{"compound": "ZrWO5", "space_group": "Pmm2, #25", "system": "at 20 GPa", "method": "PET-MAD-S 1.6 (machine-learned potential)", "average volume per atom [Å^3/atom]": 12}
{"compound": "1T-SnS2", "method": "r2SCAN+D3(BJ)", "average volume per atom [Å^3/atom]": 23}
{"compound": "ordered Ca0.5Sr0.5TiO3", "space_group": "Amm2, #38", "system": "-1% biaxial strain in the (001) plane", "method": "r2SCAN+D3(BJ)-ATM", "average volume per atom [Å^3/atom]": 12}
{"compound": "ZrRuSi2", "space_group": "Pmc21, #26", "method": "PBE", "average volume per atom [Å^3/atom]": 16}
{"compound": "KPb2PCl2", "space_group": "P-6m2, #187", "system": "at 8 GPa", "method": "PET-MAD-S 1.6 (machine-learned potential)", "average volume per atom [Å^3/atom]": 24}
{"compound": "willemite-II Si3N4", "method": "MACE-MPA-0+D3(BJ) (machine-learned potential)", "average volume per atom [Å^3/atom]": 10, "experiment": "Si3N4 (P63/m): volume 10.42 Å³/atom (diffraction)"}
{"compound": "NbVSi2", "space_group": "Immm, #71", "method": "vdW-DF-cx", "average volume per atom [Å^3/atom]": 14}
{"compound": "Na3YBr6", "space_group": "Fm-3m, #225", "method": "r²SCAN", "average volume per atom [Å^3/atom]": 35}
{"compound": "SbAlPAs", "space_group": "Pmm2, #25", "method": "PBEsol", "average volume per atom [Å^3/atom]": 25}
{"compound": "Bi5AsSe3Te3", "space_group": "P3m1, #156", "system": "+3% biaxial strain in the (0001) plane", "method": "PBE+D3(BJ)", "average volume per atom [Å^3/atom]": 30}
{"compound": "ordered Mg0.25Cd0.25Zn0.5Se", "space_group": "Pm, #6", "method": "PBEsol", "average volume per atom [Å^3/atom]": 25}
{"compound": "Fe3Si", "space_group": "Fm-3m, #225", "system": "at 5 GPa", "method": "PET-OMat-S (machine-learned potential)", "average volume per atom [Å^3/atom]": 11, "experiment": "Fe3Si (Fm-3m) at ambient pressure: volume 11.34 Å³/atom (diffraction)"}
{"compound": "Ge2ZrTiO6", "space_group": "P4/mmm", "system": "at 2 GPa", "method": "LDA", "average volume per atom [Å^3/atom]": 12}
{"compound": "GaYN2", "space_group": "P4/mmm, #123", "method": "PET-MAD-S 1.6 (machine-learned potential)", "average volume per atom [Å^3/atom]": 13}
{"compound": "TaRu2Al", "space_group": "P4/mmm, #123", "method": "PBEsol", "average volume per atom [Å^3/atom]": 14}
{"compound": "LaNbO4", "space_group": "I41/a", "system": "+3% biaxial strain in the (001) plane", "method": "PBEsol", "average volume per atom [Å^3/atom]": 14, "experiment": "unstrained LaNbO4 (C2/c): volume 13.95 Å³/atom (diffraction)"}
{"compound": "SnSSe", "space_group": "P-3m1, #164", "system": "-1.6% biaxial strain in the (0001) plane", "method": "PBE+D3(BJ)", "average volume per atom [Å^3/atom]": 24}
{"compound": "In2AlAs2Sb", "space_group": "P3m1, #156", "method": "PBEsol", "average volume per atom [Å^3/atom]": 28}
{"compound": "Mo2CoNiP2", "space_group": "P-62m, #189", "system": "at 6 GPa", "method": "SevenNet-l3i5 (machine-learned potential)", "average volume per atom [Å^3/atom]": 12}
{"compound": "K2VSbO6", "space_group": "Fm-3m, #225", "system": "at 9 GPa", "method": "PBE", "average volume per atom [Å^3/atom]": 12}
{"compound": "TiTaC2", "space_group": "P4/mmm, #123", "method": "SevenNet-l3i5 (machine-learned potential)", "average volume per atom [Å^3/atom]": 11}
{"compound": "L11 PdPt", "method": "r²SCAN", "average volume per atom [Å^3/atom]": 15}
{"compound": "TiCoSi", "space_group": "Pnma, #62", "method": "PBEsol", "average volume per atom [Å^3/atom]": 13}
{"compound": "Na2PdBr3Cl", "space_group": "Amm2, #38", "method": "r²SCAN", "average volume per atom [Å^3/atom]": 27}